[SevenNet-l3i5+D3(BJ) (machine-learned potential)] trigonal SnPtS2Se2 [P3m1]: cell volume per atom = 20.9 A^3/atom
[DFT-PBEsol] MoWN2 [P-6m2], +2% biaxial strain in the (0001) plane, other dimensions held: electronic DOS in a window of about ±0.2 eV centered on the Fermi energy = 0.554 states/eV per atom, E(ε) − E(0) = 20.14 meV/atom, average in-plane stress (tensile positive) = 15.56 GPa
[DFT-PBE] tetragonal ordered AlP0.5Sb0.5 [P-4m2], uniaxial strain ε = -2.4% along [100]: lattice constant c = 5.935 Å, density ρ = 3.457 g/cc, average nearest-neighbour interatomic distance = 2.478 Å, minimum distance from Al to its nearest neighbors = 2.424 Å, longest Al–neighbour distance in the first coordination sphere = 2.633 Å, average strain perpendicular to the loading direction = 0.580 %
[MACE-MPA-0+D3(BJ) (machine-learned potential)] monoclinic GeCO4 [C2]: cell volume per atom = 14.3 A^3/atom
[DFT-PBEsol] monoclinic K4AgAuBi2 [C2/m], under biaxial strain of +1% in the (100) plane, other dimensions fixed: hole conductivity effective mass (directional harmonic mean) = 1.115 mₑ, E(ε) − E(0) = 0.669 meV/atom, average in-plane stress (tensile positive) = 0.340 GPa
[r2SCAN+D3(BJ)] orthorhombic CuSe2NbO7 [Cmcm]: ΔHf = -1.35 eV/atom
[rev-vdW-DF2] rock-salt germanium monosulfide: bulk elastic modulus = 64 GPa [observed: GeS (alpha-SnS type, Pnma): bulk modulus = 40.7 GPa]
[DFT (r2SCAN)] orthorhombic ScNbH2 [Pmmm], uniaxial strain ε = +1.6% along [100]: cell volume per atom = 11.8 A^3/atom
[DFT-PBE] trigonal ordered Ga0.5Al0.5As0.5Sb0.5 [P3m1]: a-axis lattice constant = 4.225 Å, lattice constant c = 13.89 Å, density ρ = 4.537 g/cc, average nearest-neighbour interatomic distance = 2.556 Å
[DFT (r2SCAN)] trigonal VFeC [P3m1]: electronic DOS in a window of about ±0.2 eV centered on the Fermi energy = 0.677 states/eV per atom, mean carrier speed at the Fermi energy = 2.753 10⁵ m/s, spin polarization near the Fermi level = 26.31 %, max. atomic spin moment ms = 1.843 Bohr magnetons
[DFT-PBE] cubic silicon nitride: density ρ = 3.943 g/cc, average nearest-neighbour interatomic distance = 1.817 Å, a-axis lattice constant = 7.789 Å, mean first-shell distance at the Si site = 1.865 Å [observed: density = 4 g/cm³ (cubic spinel, X-ray density, X-ray diffraction), a = 7.738 Å (spinel-type high-pressure modification)]
[PBE+D3(BJ)] trigonal ordered Ta0.25Nb0.75SSe [P3m1], (0001)-plane biaxial strain: +3.6%: E(ε) − E(0) = 32.11 meV/atom, average in-plane stress (tensile positive) = 6.859 GPa
[DFT (r2SCAN)] thallium(I) oxide, nanosheet, +1.5% in-plane biaxial strain: electron affinity (EA) = 3.64 eV
[DFT-PBEsol] CoPt3Ni4Si8 [Pm]: cell volume per atom = 13.0 A^3/atom
[PET-OMat-S+D3(BJ) (machine-learned potential)] monoclinic ordered W0.5Mo0.5Si2 [P2]: ΔHf = -0.50 eV/atom
[DFT (r2SCAN)] 8H-zinc sulfide (remark: without LO-TO splitting): ω_max(Γ) = 342 cm⁻¹ [observed: ZnS (F-43m): highest zone-centre phonon = 277 cm⁻¹ (Raman scattering at room temperature)]
[DFT-PBEsol] monoclinic Sc2InN3 [C2/m]: a-axis lattice constant = 10.17 Å, lattice parameter b = 4.534 Å, lattice constant c = 6.424 Å, density ρ = 5.844 g/cc, average nearest-neighbour interatomic distance = 2.236 Å, conventional unit-cell parameter β = 108.9 degrees
[DFT-PBEsol] cubic molybdenum monocarbide [F-43m]: electronic DOS in a window of about ±0.2 eV centered on the Fermi energy = 0.592 states/eV per atom
[CHGNet 0.3.0 (machine-learned potential)] cubic barium zirconate: bulk elastic modulus = 149 GPa
[GFN1-xTB (tight binding)] orthorhombic ordered Sn0.25Ge0.75 [Cmcm]: softest optical mode frequency at q = 0 (negative if unstable) = 38.10 cm⁻¹
[DFT-PBE] LiNbO3-type lithium tantalate, (0001)-plane biaxial strain: -2.4%: softest optical mode frequency at q = 0 (negative if unstable) = 142.7 cm⁻¹, mean high-frequency relative permittivity = 5.084, static refractive index n(0) averaged over directions = 2.255, optical anisotropy Δn (ne − no) = 0.055 [observed: unstrained LiTaO3 (R3c): electronic permittivity = 4.5 (single crystal, in the basal plane, 300 K, infrared reflectivity fit), refractive index = 2.18 (single crystal, at 633 nm, listed as n0), size of the birefringence = 0.002 (at 632.8 nm)]
[DFT-PBEsol] InAlN2 [P3m1], +1.5% uniaxial strain along [1-100]: softest optical mode frequency at q = 0 (negative if unstable) = 142.7 cm⁻¹
[DFT-PBEsol] tetragonal TiTaW2 [P4/mmm]: ΘD (elastic) = 277.8 K
[GW (G0W0@PBE)] LaYS3 [P3m1], +1% uniaxial strain along [11-20]: calculated minimum direct energy gap = 3.059 eV [observed: unstrained LaYS3 (P21/m): band gap = 2.0 eV (at an unstated temperature)]